DFT results

Experimentally, SnMnNi2 (Fm-3m) has a formation enthalpy of -119 kJ/mol (give or take 0.03, by high-temperature direct reaction calorimetry). r2SCANh gives Heusler SnMnNi2 (Fm-3m) a formation energy per atom of -0.28 eV/atom. When Co2Hf (Fd-3m) is measured, the formation enthalpy is -118.2 kJ/mol, or -0.4084 eV/atom (298 K, direct synthesis calorimetry). r2SCAN+D4 gives cubic Laves phase Co2Hf a formation energy per atom of -0.27 eV/atom. r2SCAN0 gives YB6 (Pm-3m) a formation energy per atom of -0.46 eV/atom. In experiments on Os2Y (P63/mmc), the formation enthalpy is -74.4 kJ/mol, or -0.257 eV/atom (powder, direct synthesis calorimetry at 1473 K). BLYP gives hexagonal Laves phase Os2Y a formation energy per atom of -0.44 eV/atom. Experiment gives LaSi (Pnma) a formation enthalpy of -0.65 eV/atom (298 K). DFT (PBEsol) predicts that FeB-type LaSi (Pnma) has a formation energy per atom of -0.78 eV/atom. r2SCAN+D3 predicts that BaV2O6·H2O (P2_12_12_1) has a formation energy per atom of -2.40 eV/atom. rVV10 gives chalcopyrite CuAlS2 (I-42d) a formation energy per atom of -0.88 eV/atom. Experimentally, Ni3Al (Pm-3m) has a formation enthalpy of -36.6 kcal/mol (L1_2). BLYP predicts that gamma′-Ni3Al (Pm-3m) has a formation energy per atom of -0.43 eV/atom. HSE06 hybrid DFT gives Tl2Hg3Se4 (C2/c) a formation energy per atom of -0.35 eV/atom. RPBE gives Cd4P2I3 (Pbca) a formation energy per atom of -0.35 eV/atom. As measured, W18O49 (P2/m) has a formation enthalpy of -13800 kJ/mol (monoclinic). revPBE gives W18O49 (P2/m) a formation energy per atom of -2.00 eV/atom. vdW-DF-cx predicts that In4Ba5Te4S7 (Imm2) has a formation energy per atom of -1.36 eV/atom.